Simulation summary

Q: What does r²SCAN+rVV10 give for SnSb2Te4 in R-3m, No. 166 (-1.5% uniaxial strain along [1-100], other dimensions held)?
A: The mean nearest-neighbour distance is 3.034 Å, the minimum first-shell distance around Sn is 3.109 Å and the distance from tin to the furthest atom in its first coordination sphere is 3.121 Å.

Task: estimate the LDA result for YAgPb2S4 in P2/m, No. 10.
Answer: cell volume per atom 22 Å³/atom

Q: What does EAM (force field) give for Ti5MoCo4 in P4/mmm, No. 123 (-1.5% biaxial strain in the (110) plane)?
A: The lowest zone-center optical phonon frequency (negative if imaginary) is 73.27 cm-1.

Task: estimate the PBE0-1/3 result for Fr2TlGaCl6 in Fm-3m (remark: without LO-TO splitting).
Answer: highest Γ-point phonon frequency 292 cm-1

Task: estimate the LAK result for MgHg2SSe2 in Immm, No. 71 (remark: doubtful: it includes the strain energy of another functional's geometry).
Answer: formation enthalpy -0.3 eV/atom

Task: estimate the GGA-PBEsol result for Si3C in Imm2, No. 44 (-4.5% biaxial strain in the (001) plane, other dimensions held).
Answer: computed band-gap energy 0.0 eV

Task: estimate the r²SCAN+rVV10 result for Ge3S4Te2 in P3m1 (on the lattice of Sn3S4Te2).
Answer: computed band-gap energy 0.0 eV

Task: estimate the B1WC result for Hg3CdS2Se2 in Cmm2, No. 35.
Answer: cell volume per atom 27 Å³/atom

Q: What does PET-OMAD-S (machine-learned potential) give for Mg3NiSc4 in Im-3m, No. 229?
A: The cell volume per atom is 20 Å³/atom.

Task: estimate the PBE0 result for Al4C2SSe in I-4, No. 82.
Answer: computed min. direct gap 2.955 eV

Q: What does r²SCAN+rVV10 give for Hg5MnSe2Te4 in P3m1, No. 156 (remark: not the ground state)?
A: The cell volume per atom is 32 Å³/atom.

Q: What does optB88-vdW give for B4P2AsSb in P-4m2, No. 115 (-4.5% uniaxial strain along [001])?
A: The computed min. direct gap is 0.629 eV.

Q: What does PBEsol+D3 give for rock-salt CdS in Fm-3m (-1% uniaxial strain along [111])?
A: The cell volume per atom is 19 Å³/atom.
In the lab, unstrained CdS (F-43m) shows a volume of 24.81 Å³/atom (diffraction).

Task: estimate the GGA-PBEsol result for Si2Ge3C in Cm, No. 8.
Answer: formation enthalpy 0.2 eV/atom

Task: estimate the GGA-PBEsol result for La2PtPd in Fm-3m, No. 225.
Answer: cell volume per atom 23 Å³/atom

Task: estimate the GGA-PBEsol result for GeHfO3 in R3m.
Answer: orientationally averaged electronic relative permittivity ε_r,∞ 4.928, orientation-averaged phonon thermal conductivity at 300 K 7.968 W/m-K, κ_lat ⊥ c at 300 K 8.707 W/m-K, κ_ph ∥ c at 300 K 6.490 W/m-K, direction-averaged lattice contribution to the thermal conductivity at 300 K with every element isotopically pure 8.046 W/m-K and directionally averaged long-wavelength refractive index 2.220